Benchmark for BaCu2As2 (I4/mmm)

Lattice constant c. Calculations give 11.52 Å with GGA-PBE, 11.74 Å with r²SCAN and 11.32 Å with GGA-PBEsol. In the lab it is 10.073 Å (ThCr2Si2 type, single crystal, 300 K, single-crystal X-ray diffraction).

Lattice constant a. Calculations give 4.183 Å with GGA-PBEsol, 4.208 Å with r²SCAN and 4.271 Å with GGA-PBE. Measurements give 4.445 Å (ThCr2Si2 type, single crystal, 300 K, single-crystal X-ray diffraction) and 4.446 Å.